DFT results

HSE06 hybrid DFT run on Hf2BTe [R-3m, #166] finished: volume = 18.8 Å3/atom
SevenNet-0 (machine-learned potential) run on Mg2NiCu3 [R-3m] (remark: without LO-TO splitting) finished: top zone-centre optical mode = 294 cm-1
r2SCAN meta-GGA run on YPdAg4 [F-43m, #216] finished: formation energy from the elements = -0.23 eV atom⁻¹
SOGGA run on Mg2Zn2SeTe3 [Cm] (remark: doubtful: it includes the strain energy of another functional's geometry) finished: formation energy from the elements = -0.60 eV atom⁻¹
PET-MAD-S 1.6 (machine-learned potential) run on W2CSi [Pmc21, #26] finished: frequency of the lowest Γ-point optical mode (negative values denote imaginary frequencies) = 46.26 cm-1
LDA (VWN) run on HfPd2Al [I4/mmm, #139] finished: computed energy band gap = 0.00 eV; vs observed: HfPd2Al (L2_1, Fm-3m): band gap = 0 eV (a metal, no gap)
r2SCAN meta-GGA run on Ti2Rh2BiAs [P-4m2, #115] (remark: doubtful) finished: average ε_∞ = 18.88, long-wavelength index of refraction (isotropic average) = 4.345
PET-OMat-S+D3(BJ) (machine-learned potential) run on K2HfH6 [P-62m, #189] finished: volume = 12.2 Å3/atom
TM run on Pd2CuAl [P4/mmm] finished: volume = 13.4 Å3/atom
DFT (PBEsol) run on Au2In2SnSb [P-4m2, #115] finished: lattice parameter along the a axis = 4.685 Å, c = 6.666 Å, density = 9.807 g/cc, average nearest-neighbour interatomic distance = 2.866 Å
EAM (force field) run on Ti3TaAl4 [C2/m, #12] (remark: without LO-TO splitting) finished: top zone-centre optical mode = 296 cm-1
DFT (PBEsol) run on BaAl2Se2Te2 [Cccm, #66], -1% uniaxial strain along [100] finished: frequency of the lowest Γ-point optical mode (negative values denote imaginary frequencies) = 25.81 cm-1, average ε_∞ = 6.378, long-wavelength index of refraction (isotropic average) = 2.525
PET-OMat-S (machine-learned potential) run on Ba2LiAuAs2 [P-6m2, #187], +2% biaxial strain in the (10-10) plane (remark: without LO-TO splitting) finished: top zone-centre optical mode = 330 cm-1
DFT-LDA run on Ta3NbCr8 [P-4m2] (remark: doubtful: it includes the strain energy of another functional's geometry) finished: formation energy from the elements = -0.07 eV atom⁻¹
LAK run on Li2HfF6 [P-31m] finished: volume = 10.7 Å3/atom; vs observed: volume = 11.06 Å³/atom (293 K, diffraction)
r2SCAN meta-GGA run on MgTi2C [P63/mmc, #194] finished: volume = 15.5 Å3/atom